CaPdCoP$_2$ (space group F222, #22) by PET-OMat-S (machine-learned potential) → volume 16 Å^3/atom
Li2AlInSe4 (space group I-4) by r2SCAN → volume 25 Å^3/atom
Ba$_2$ZrNbO$_6$ (space group Fm$\bar{3}$m, #225), at 4 GPa by TM → volume 14 Å^3/atom
TiPd$_2$ (space group I4/mmm, #139), -1% strain applied along the [001] axis by MEAM (force field) → volume 15 Å^3/atom
cadmium monosulfide (space group P6$_3$mc, #186), at 1.5 GPa by r2SCAN → volume 25 Å^3/atom; vs observed: CdS (F-43m) at ambient pressure: volume = 24.81 Å³/atom (diffraction)
InGa$_4$P$_3$Sb$_2$ (space group R3m, #160), +1.5% equibiaxial strain in (0001) by r²SCAN50 → volume 25 Å^3/atom
tetragonal strontium hafnium oxide by optB88-vdW → volume 14 Å^3/atom
ordered Ge$_{0.25}$Si$_{0.75}$ (space group C2/m, #12) by PET-OMat-S (machine-learned potential) → volume 21 Å^3/atom
Ca$_2$TeH$_2$ (space group I4/mmm, #139) by r2SCAN → volume 19 Å^3/atom
Mg$_2$AlNbO$_6$ (space group Fm$\bar{3}$m, #225) by MACE-MPA-0 (machine-learned potential) → volume 11 Å^3/atom
MgSc$_2$HfO$_6$ (space group R$\bar{3}$, #148) by HSEsol → volume 12 Å^3/atom
ordered CaTe$_{0.25}$Se$_{0.75}$ (space group Pm$\bar{3}$m, #221) by r2SCAN → volume 28 Å^3/atom
BaAg$_2$Si$_2$ (space group I4/mmm, #139), -1% equibiaxial strain in (110) by PET-OMat-S (machine-learned potential) → volume 22 Å^3/atom
1T-Li$_2$NiO$_2$ by WC → volume 8 Å^3/atom; vs observed: Li2NiO2 (Immm): volume = 9.39 Å³/atom (diffraction)
Ca2CuZn3 (space group R-3m) by TPSS → volume 19 Å^3/atom
CaIn2Ge2 (space group P-3m1) by OFR2 → volume 25 Å^3/atom
YIrCoSi2 (space group I-4m2) by optPBE-vdW → volume 16 Å^3/atom
Ba$_3$Al$_3$Ge$_2$SbO$_{14}$ (space group P321, #150) by SevenNet-l3i5+D3(BJ) (machine-learned potential) → volume 14 Å^3/atom
YRu$_2$Ga$_2$B (space group P4/mmm, #123) by LDA → volume 15 Å^3/atom
HP-bismuth sesquioxide (space group P31c, #159), -1.6% equibiaxial strain in (0001) by r²SCAN0+SOC → volume 16 Å^3/atom; vs observed: unstrained Bi2O3 (P-421c): volume = 16.88 Å³/atom (diffraction)
InBiO$_2$ (space group P6$_3$/mmc, #194), -3.6% equibiaxial strain in (11$\bar{2}$0) by r²SCAN+SOC → volume 16 Å^3/atom
double perovskite barium lutetium tantalate by HSE06 → volume 15 Å^3/atom
RbRaF$_6$ (space group Pm$\bar{3}$, #200), -2% strain applied along the [001] axis by PET-MAD-S 1.6 (machine-learned potential) → volume 16 Å^3/atom
YInOSe$_2$ (space group P4/nmm, #129) by HISS+SOC → volume 21 Å^3/atom